Simulation summary

formula; symmetry; system; theory; remark; result; experiment
ZnAl2SiN4; I-42m; -; DFT-PBEsol; -; static k value 9.0; -
Mn3HgTe4; P1, No. 1; +3% [010] uniaxial strain; PBEsol+U; -; magnetization M 0.00 μB/atom; -
Mg5HgSe4Te2; P3m1, No. 156; -; r2SCAN+rVV10; -; hole conductivity effective mass (directional harmonic mean) 0.441 m_0; -
2H-WSe2; P63/mmc; +3% shear strain between [11-20] and [0001]; r2SCAN+D3(BJ); -; "min. optical phonon freq. at Γ (imag. as negative) 20.40 cm^-1; average lattice thermal conductivity at room temperature 38.51 W/m·K; phonon thermal conductivity κph in the plane normal to c at room temperature 56.70 W/m·K; κL,c(300 K) 2.122 W/m·K; direction-averaged lattice contribution to the thermal conductivity at room temperature with every element isotopically pure 41.51 W/m·K"; unstrained WSe2 (P63/mmc): thermal conductivity = 2.2 W/(m K) (along c, 295 K, time-domain thermoreflectance), thermal conductivity = 40 W/(m K) (in the basal plane, 295 K, time-domain thermoreflectance), thermal conductivity = 2.45 W/(m K) (along c, 295 K, time-domain thermoreflectance)
TiWVC3; P3m1, No. 156; -; r2SCAN+rVV10; -; atomic volume 9.7 Å³/atom; -
Ta2Nb3CN4; P-6m2, No. 187; -; DFT (r2SCAN); -; E_f -1.15 eV per atom; -
MgGa2S3Se; P1, No. 1; -; SOGGA; -; calculated electronic band gap 2.51 eV; -
CdZn3S3Te; Cm; +1.5% uniaxial strain along [100]; hybrid DFT (HSE06); -; min. optical phonon freq. at Γ (imag. as negative) 37.18 cm^-1; -
Mo3Ag; Cmmm, No. 65; -; hybrid DFT (HSE06); -; calculated electronic band gap 0.00 eV; -
ordered Cd0.5Mg0.5S; Pmn21, No. 31; -2.4% [001] uniaxial strain; r2SCAN-L; -; "total energy per atom referenced to zero strain 0.431 meV atom⁻¹; stress along the uniaxial loading direction (positive for tension) -0.547 GPa"; -
NaIF6; R-3; -; SevenNet-0 (machine-learned potential); "doubtful: it relaxed to a cell whose proportions differ from the given one's by over 8%; without LO-TO splitting"; top zone-centre optical mode 558 cm^-1; -
ZrTiSnS6; P3m1, No. 156; -; rVV10; -; calculated electronic band gap 0.40 eV; -